r2SCAN predicts that Mg(OH)F (Pnma) has an atomic volume of 9.0 Å³/atom. When it is measured, the volume is 9.10 Å³/atom (diffraction).
r2SCAN predicts that EuCdSi (P63/mmc) has an atomic volume of 24.5 Å³/atom.
r2SCAN gives HfPt (Pnma) an atomic volume of 18.6 Å³/atom. Experimentally, HfPt (Pm-3m) has a volume of 16.85 Å³/atom (diffraction).
HSEsol predicts that AgZn2GaS4 (Pmn21) has an atomic volume of 20.1 Å³/atom.
r2SCAN predicts that GaCrF6 (R-3) has an atomic volume of 11.6 Å³/atom.
HSE06 predicts that SrZn(CO3)2 (R-3) has an atomic volume of 11.7 Å³/atom.
PBE gives Mn5Pt4Sb4 (P-43m) an atomic volume of 19.1 Å³/atom.
PBE gives ThUIr2Ge4 (Immm) an atomic volume of 19.8 Å³/atom.